| formula | space group | experiment | method | volume [Å³ per atom] |
|---|---|---|---|---|
| Sn₂Zr | No. 70 | - | r2SCAN | 22.8 |
| HgSiTe₄Zn | No. 82 | - | r2SCAN+rVV10 | 30.6 |
| LiNbO3-type gallium iron oxide | - | - | r2SCAN | 9.8 |
| AsNa₆Pd₂ | No. 189 | - | r2SCAN | 21.4 |
| BaClF₆Sb | No. 160 | - | r2SCAN | 19.5 |
| Al₂Pt₃Sr | No. 191 | volume 18.02 Å³/atom (293 K, diffraction) | r2SCAN | 18.2 |
| CaH₄Ni₂Yb | No. 123 | - | r2SCAN | 10.3 |
| lutetium trichloride | No. 63 | - | r2SCAN+rVV10 | 22.9 |
| H₂Li₂NaP | No. 26 | - | r2SCAN | 13.1 |
| ThCl3 | P63/m | - | r2SCAN+rVV10 | 26.1 |
| IrI2Cl | C2/m | - | r2SCAN+rVV10 | 29.9 |
| Cs₂HgS₂ | No. 55 | - | r2SCAN+rVV10 | 36.3 |